Computed values

ordered Hf₀.₅Ti₀.₅Ir₂Zn in #123
functional: HSE06
remark: doubtful: it includes the strain energy of another functional's geometry
formation energy from the elements: -0.89 eV/atom

Pd₄Mo in #166
functional: PBEsol
volume: 14.7 Å^3/atom

Li₃YP₂ in #164
functional: PBEsol
stiffness matrix element C44: 57.65 GPa
Hill-averaged Poisson ratio: 0.166
longitudinal wave velocity of the polycrystalline aggregate: 6.797 km/s
v_t (polycrystal): 4.302 km/s
Debye temperature Θ_D from the average sound velocity: 563.9 K

Ba₂Ca₄Sr₃Mg₃ in #12
functional: optB86b-vdW
density of states N(E) averaged over approximately E_F ± 0.4 eV: 1.149 states/eV per atom

MgRuIrAl in #216
functional: PET-OMat-S (machine-learned potential)
volume: 14.3 Å^3/atom

Ca₃InO in #221
functional: LDA
remark: without LO-TO splitting
top zone-centre optical mode: 301 cm⁻¹

Cs2AgRhH6 in P-3m1
functional: PET-OMAD-S (machine-learned potential)
stiffness matrix element C44: 3.25 GPa
Hill-averaged Poisson ratio: 0.304

NiCu₃Ag₂ in #164, uniaxial strain ε = +2% along [0001]
functional: r2SCAN
remark: without LO-TO splitting
top zone-centre optical mode: 258 cm⁻¹

ZrSiNbN₃ in #156
functional: revTPSS
density of states N(E) averaged over approximately E_F ± 0.2 eV: 0.282 states/eV per atom

YSc₃S₈ in #1
functional: PBE0
computed lowest direct bandgap: 3.365 eV

BaMgSe2 in Cmcm, on the lattice of BaMgS2
functional: PBEsol
remark: without LO-TO splitting
top zone-centre optical mode: 371 cm⁻¹

Cs₂SrSn₂Se₄ in #12
functional: TASK
remark: doubtful
harmonic average of the effective mass of holes over crystal directions: 0.793 mₑ

CaMgAgEu in #216
functional: PBEsol
remark: not the ground state
computed energy gap: 0.00 eV

MnGaGe in P4/nmm, -2.4% biaxial strain in the (100) plane
functional: PBEsol
computed energy gap: 0.00 eV

Ba₂Mg₃Ga in #166
functional: PBEsol
volume: 29.7 Å^3/atom

PtAl₆Ge₂ in #189
functional: PET-OMAD-S (machine-learned potential)
formation energy from the elements: -0.26 eV/atom

ordered HgS₀.₇₅Te₀.₁₂₅Se₀.₁₂₅ in #6
functional: r2SCAN
volume: 27.5 Å^3/atom

c-ZrO₂
functional: HSE06
computed lowest direct bandgap: 5.395 eV
experiment: ZrO2 (monoclinic, P21/c): smallest direct gap 5.3 eV (electron energy loss spectroscopy)

La2PtNiN in P4/mmm
functional: HSE06
volume: 19.6 Å^3/atom

NaBrF₂ in #194, 4 GPa
functional: PBEsol
volume: 16.3 Å^3/atom

YZrSn₄ in #216
functional: HSE06
volume: 25.8 Å^3/atom

Co5AlIn2 in I4/mmm
functional: HSE06
net spin moment: 1.10 μB per atom

MnAl₂Te₄ in #121, strained +2.25% in shear between [001] and [110]
functional: HISS
net spin moment: 0.00 μB per atom

TlInRuH₆ in #149
functional: PBEsol
bulk modulus: 45 GPa

K₂NaLuF₆ in #87, with the lattice vectors of Rb₂NaLuF₆
functional: r2SCAN
static k value: 13.1

BaSrAgAuO₄ in #2
functional: r²SCAN+D4
highest phonon frequency at q = 0 for the cell used in the calculation: 554.5 cm⁻¹
mixing enthalpy with respect to C2/m Sr₂AgAuO₄ and C2/m Ba₂AgAuO₄: 2.599 meV atom⁻¹

SnPt₂S₆ in #12
functional: r²SCAN+D3(BJ)
unit-cell parameter a: 11.36 Å
cell length b: 3.578 Å
c: 9.913 Å
calculated density: 6.303 g/cm^3
average nearest-neighbor distance: 2.403 Å
lattice parameter β (conventional cell): 113.6 degrees

TaCo3 in Fmmm
functional: HSE06
density of states N(E) averaged over approximately E_F ± 0.4 eV: 0.366 states/eV per atom
DOS spin polarization near E_F: -18.12 %
maximum site-projected spin moment: 1.771 μ_B

GdScO₂ in #166
functional: MACE-MPA-0 (machine-learned potential)
G_H: 44.11 GPa
isotropic Young's modulus in the Voigt–Reuss–Hill (VRH) scheme: 114.2 GPa
stiffness matrix element C11: 144.4 GPa
stiffness matrix element C12: 54.42 GPa
stiffness matrix element C13: 61.74 GPa
stiffness matrix element C33: 197.7 GPa

RhNi₂Co₃ in #123
functional: WC
net spin moment: 1.19 μB per atom

SrAgPO₄ in #63
functional: PBEsol
formation energy from the elements: -2.20 eV/atom

YPdZn₄ in #160
functional: LAK
remark: doubtful: it includes the strain energy of another functional's geometry
formation energy from the elements: -0.35 eV/atom